LaBiO4 (C2/c), (001) surface, 6.2 Å film by BLYP -> electron affinity (EA) 4.3 eV
CoAu2Zn5 (I4/mmm), (100) surface, 9.8 Å film by LDA (remark: doubtful: it includes the strain energy of another functional's geometry) -> surface energy 1.9 J/m²
rhombohedral Ti2CSb (R-3m) by PBEsol (remark: without LO-TO splitting) -> ω_max(Γ) 629 1/cm
Pd5Sn (R32), Au substituting for Pd (next to 10 Pd and 2 Sn), 1 in 20 by r²SCAN+SOC (remark: doubtful: it includes the strain energy of another functional's geometry) -> energy of substitution 0.1 eV
trigonal AlB7P6As2 (P3m1) by PBEsol -> electronic density of states near the Fermi level (within about 0.4 eV) 0.165 states/eV per atom
LaNiCuSi2 (I-4m2), (100) surface, 8.2 Å film by AM05 -> work function 3.5 eV
monoclinic Li3AsSSe3 (Cm) by r2SCAN (remark: doubtful: the cell isn't fully relaxed) -> directional harmonic mean hole mass ⟨1/m_h*⟩⁻¹ 1.150 m_e
orthorhombic Zr3IrN (Cmcm), neutral Ir monovacancy, simulation box of 30 atoms by r2SCAN -> mean outward relaxation of the nearest neighbours around the defect -0.012 angstrom, displacement d_max of the most displaced host atom 0.089 angstrom
rhombohedral TaNb2Co9 (R-3m), (0001) slab, thickness t = 18.5 Å by LDA -> calculated energy band gap 0.0 eV
Zr3RuFe2 (P4/mmm) by HISS -> electronic density of states near the Fermi level (within about 0.4 eV) 0.336 states/eV per atom, spin polarization near E_F 2.35 %, maximum local spin moment 1.724 μB
hexagonal ScMn6Ge6 (P6/mmm), Si atom occupying a Ge lattice site (site 3 of 3), 1 in every 18 substituted by r2SCAN -> electronic density of states near the Fermi level (within about 0.4 eV) 0.387 states/eV per atom, spin polarization near E_F -17.95 %, total spin magnetic moment of the cell 37.99 μB, maximum local spin moment 2.477 μB
tetragonal Hf4TiN5 (I4/m) by PBEsol -> electronic density of states near the Fermi level (within about 0.2 eV) 0.365 states/eV per atom, polycrystalline shear modulus in the Voigt-Reuss-Hill approximation 168.9 GPa, modulus of elasticity (Hill average) 422.2 GPa, stiffness matrix element C11 567.1 GPa, stiffness matrix element C12 157.3 GPa, stiffness matrix element C13 114.6 GPa
monoclinic InGa3Te10 (Cm) by PET-OMAD-S+D3(BJ) (machine-learned potential) -> formation enthalpy -0.2 eV per atom
tetragonal GeS2 (P42/nmc), Se atom occupying a S lattice site, 1 in every 16 substituted by optPBE-vdW -> energy of substitution 0.4 eV
hexagonal LiO (P63/mmc), Au substituting for Li (site 2 of 2), 25% Au by HSE03 -> calculated max. energy gap near E_F 2.047 eV, calculated occupied-unoccupied gap 2.047 eV; vs observed: undoped LiO (P63/mmc): optical gap = 3.0 eV (powder, 295 K, UV/Vis diffuse reflectance)
tetragonal Ta2VSi2 (P4/mbm), (100) slab, thickness t = 12.9 Å by WC -> work function 4.4 eV
V5Mo (Cmmm) by PET-OMat-S (machine-learned potential) -> volume 14 Å3/atom
monoclinic Pd2Zn3Al2 (C2/m) by r2SCAN -> calculated energy band gap 0.0 eV
tetragonal PtCuAl6 (P4/mmm), Ga atom occupying an Al lattice site (site 1 of 3), 1 in every 24 substituted by PBEsol -> electronic density of states near the Fermi level (within about 0.4 eV) 0.359 states/eV per atom
monoclinic Pt2SSe2Te (P21), nanosheet, 3L by HSE06 -> calculated E_g (direct) 1.534 eV, directional harmonic mean hole mass ⟨1/m_h*⟩⁻¹ 0.802 m_e
rhombohedral SrMg2Pt (R3m) by PBEsol -> formation enthalpy -0.5 eV per atom
monoclinic In5GeSeS3 (Cm) by r2SCAN -> average nearest-neighbor distance around S (CN = 6) 2.841 angstrom, average nearest-neighbor distance around Se (CN = 6) 2.893 angstrom
monoclinic CsTl2H3F6 (C2/m) by HSE06 -> average electron effective mass 0.93 m_e
La2S3 (Fddd) by HSE06 -> mass density 3.925 g/cm^3, nearest-neighbor distance averaged over all atoms 2.857 angstrom, a-axis lattice constant 8.546 angstrom, b-axis lattice constant 11.81 angstrom, lattice parameter c 25.09 angstrom, average nearest-neighbor distance around S (CN = 4) 2.900 angstrom; vs observed: La2S3 (phase not stated): density = 4.911 g/cm³
TiSnPt2Se8, Al atom occupying a Pt lattice site (site 1 of 2) in a sheet, 1 in every 6 substituted by mBEEF -> work function 6.1 eV
monoclinic TiSn3S4Te4 (C2/m), neutral interstitial Te, simulation box of 36 atoms by r2SCAN -> displacement d_max of the most displaced host atom 0.261 angstrom
rhombohedral IrAlF6 (R-3), neutral Al monovacancy, vs. pure elements, 32 atoms/cell by LDA (remark: doubtful: it includes the strain energy of another functional's geometry) -> E_f 10.0 eV
trigonal Fe7Co2 (P-3m1), (0001) slab, thickness t = 14.6 Å by HSE06 (remark: doubtful: the cells may be in different spin or electronic states, so their differences needn't come from the stated change) -> electronic density of states near the Fermi level (within about 0.2 eV) 0.315 states/eV per atom, spin polarization near E_F -16.40 %, maximum local spin moment 3.163 μB
Mo3CoNi2Si3 (Imm2), (100) surface, 5.5 Å film by r2SCAN -> electronic density of states near the Fermi level (within about 0.2 eV) 0.856 states/eV per atom
W3O8 (P2/c), Nb substituting for W (site 1 of 2), 1 in 12 by HSE06 (remark: doubtful: the cell isn't fully relaxed) -> electronic density of states near the Fermi level (within about 0.4 eV) 0.217 states/eV per atom
Cu2Ti3O8 (C2/m), Zr substituting for Ti (site 1 of 2), 1 in 6 by WC (remark: not the ground state) -> calculated occupied-unoccupied gap 0.000 eV
CuIrS2, film, in (11-20) orientation,, approximately 14 Å thick, indexed in the ordered unit cell, with Rh on the outermost Ir sites by HSE06 -> electron affinity (EA) 4.8 eV